First-principles data

[DFT-PBEsol] TaMn2B4 (space group #71): intrinsic (phonon-limited) resistivity along the easy transport direction at 300 K = 11.01 μΩ·cm, average current spin polarisation with electron–phonon scattering alone = 40 %, magnitude of the mean phonon-limited current spin polarization = 40 %, phonon-limited current spin polarization P, maximized over direction = 57 %
[DFT-HSE06] Th3N4 (space group #166): calculated band-gap energy = 2.36 eV; vs expt.: band gap 1.7 eV
[r2SCAN+rVV10] α-BiI (space group #12): conduction-band density of states effective mass = 0.45 mₑ, smallest principal value of the conduction-band effective mass tensor = 0.11 mₑ, heaviest principal electron mass = 6.39 mₑ, vertical energy gap from the conduction band edge to the next band up = 0.13 eV, hole DOS mass = 0.93 mₑ, smallest principal effective mass of holes = 0.47 mₑ
[DFT-r2SCAN] NaMg2Se2Cl (space group #36): modulus of rigidity (G) = 10 GPa, Young's modulus of elasticity = 27 GPa
[r2SCAN with the coupling to phonons] Th2Bi (space group #139): linear specific heat coefficient at the r2SCAN level = 6.93 mJ/(mol K²)
[r2SCAN+rVV10] CsCu2S2 (space group #139): calculated density = 5.12 g/cm3, ΔE vs. competing phases = -21 meV atom⁻¹, cohesive energy per atom = 3.77 eV/atom, density of states at the Fermi level = 0.59 per eV per atom
[DFT-HSE06] Te3Cl2 (space group #14): calculated band-gap energy = 1.96 eV; vs expt.: band gap 1.35 eV (single crystal, electrical conductivity vs temperature)
[DFT-r2SCAN] BaThF6 (space group P-6m2): net spin moment = 0.00 μB per atom
[Boltzmann equation in PET-MAD, on a structure that the potential relaxed and DFT didn't] FePSe (space group P21/c), temperature: 300: MLIP-BTE fraction of phonon thermal conductivity arising from intermode tunneling at 300 K = 0.0 %, four-phonon scattering fraction for heat-carrying phonons at 300 K (BTE, MLIP) = 2 %, thermal-conductivity-weighted median phonon mean free path at 300 K from the BTE with a machine-learning interatomic potential = 89.3 nm
[DFT-r2SCAN] Pd5Ga3 (space group Cmmm): calculated density = 10.56 g/cm3, ΔE vs. competing phases = 29 meV atom⁻¹, cohesive energy per atom = 4.25 eV/atom, density of states at the Fermi level = 0.34 per eV per atom
[r2SCAN+rVV10] NaTlB2S6 (space group #1): calculated density = 3.51 g/cm3, ΔE vs. competing phases = 18 meV atom⁻¹, cohesive energy per atom = 4.04 eV/atom
[DFT-HSE06] CaAl2O4 (space group #14): heat of formation = -3.16 eV/atom; vs expt.: formation enthalpy -2321.3 kJ/mol (298 K)